- HgZn3Te4 [P3m1, no. 156]: DFT-HSE06 calculated min. direct gap 1.248 eV
- K2TeS3 [Cc]: DFT-r2SCAN (remark: without LO-TO splitting) highest Γ-point phonon frequency 365 cm^-1; vs experiment: K2TeS3 (P21/c): highest zone-centre phonon = 371 cm⁻¹ (far-infrared spectroscopy)